Simulation summary

SCAN gives AsFe₂S₂Sb (#2) (remark: doubtful: it includes the strain energy of another functional's geometry) a formation enthalpy of -0.36 eV atom⁻¹. HSE06 hybrid DFT gives the CdPb₄Te₅ (110) surface (#87) (14.2 Å film) a computed bandgap of 1.23 eV. In the lab, CdTe (P63mc) shows a band gap of 1.47 eV (film, UV-Vis absorption). HSE06@PBE gives wurtzite cadmium telluride (#186) a computed bandgap of 1.28 eV. r2SCAN meta-GGA predicts that the Ge₃Si₂Sn (112̄0) surface (#156) (4.1 Å film, hydrogen-capped) has a VBM depth below vacuum of 5.12 eV. HSE06 hybrid DFT gives a 2D sheet of Pt₄S₃Se₄Te a computed bandgap of 2.00 eV. r2SCAN+D3(BJ) gives a Hg(K) center in AlF₆KRb₂ (#225) (1 in 4) a total magnetic moment per cell of 1 Bohr magnetons and a maximum site-projected spin moment of 0.502 Bohr magnetons. DFT-LDA gives a (001) thin film of silver chloride (AgCl) (about 11 Å thick, with Au for the outermost Ag) an electron work function of 5.64 eV. optB86b-vdW gives the CHfK₄S₆ (010) surface (#44) (17.0 Å film) a computed min. direct gap of 1.782 eV. PET-OMat-S (machine-learned potential) gives the N₂TiZr (112̄0) surface (#187) (9.2 Å film) a surface energy per unit area of 2.06 J/m². r2SCAN meta-GGA predicts that the AlN₅Sc₄ (100) surface (#12) (18.0 Å film) has a surface energy per unit area of 3.73 J/m². DFT-LDA gives Zn substituting for Ga in ScInGa2O6 (P-3m1) (1 in 6) (remark: doubtful: it includes the strain energy of another functional's geometry) an energy of substitution of 2.82 eV. PBE+D3(BJ) gives a Ta(Sn) center in PtSnTe₄ (#10) (1 in 4) an a-axis lattice constant of 5.510 Å, a lattice constant b of 4.133 Å, a lattice parameter c of 7.088 Å, a mean dopant–neighbour distance over the 6 closest atoms of 2.783 Å and a ΔV_atom/V_atom of -0.223 %. r2SCAN meta-GGA predicts that the Mo₂Ta₂W (010) surface (#69) (4.6 Å film) (remark: doubtful: it includes the strain energy of another functional's geometry) has a surface energy per unit area of 2.86 J/m². DFT (PBEsol) gives the Cd₂Te₃Zn (100) surface (#44) (6.7 Å film) a VBM depth below vacuum of 5.23 eV. DFT (PBE) predicts that Ru₂TaTi (#123) (remark: doubtful) has a density of states within about 0.4 eV of the Fermi energy of 0.722 states/eV per atom. DFT (PBE) predicts that a (110) thin film of NiRu (about 9 Å thick ({100} on the underlying cubic axes), with W for the outermost Ru) has a mean nearest-neighbour (NN) spacing of 2.537 Å, a vertical distance between the top and bottom atoms of 7.348 Å and a nearest-neighbor distance between a substituted site and the rest of the film of 2.540 Å.